First-principles data

Crystal  Symmetry  System  experimental value  Theory  Volume per atom [Å³ per atom]
Li3BiMg2O6  Fddd  -  -  r2SCAN+rVV10  10
half-Heusler MgNiSb  F-43m  -  -  HSEsol  18
Zn12Sn12As6P17N  P1  -  -  r2SCANh  23
MgVO2  P2/c  -  -  r²SCAN  10
Be3AsN  R3c  -  -  r²SCAN  10
Zr3SbO8  P1  -  -  r²SCAN  12
Mn3PdGe4  R3  -  -  r²SCAN  15
RbSr5Cr8P8  Amm2  -  -  r2SCAN+rVV10  22
Pr3Tb3Al2Br6  Fmmm  -  -  r2SCAN+rVV10  30
Si3C5  P-43m  -  -  r2SCAN+rVV10  9
Na2YBiTe4  P2/m  -  -  r2SCAN+rVV10  32
TlRhTe2  P63/mmc  non-spin-polarized  -  r2SCAN+rVV10  26
PbGe2O5  P21/c  -  -  HSE06  18
luzonite Cu3AsS4  -  -  Cu3AsS4 (Pmn21): volume 18.46 Å³/atom (diffraction)  r2SCANh  18
V5MnBeSi  Pmm2  -  -  r²SCAN  12
Pt3Rh4Se13  P1  -  -  r2SCAN+rVV10  20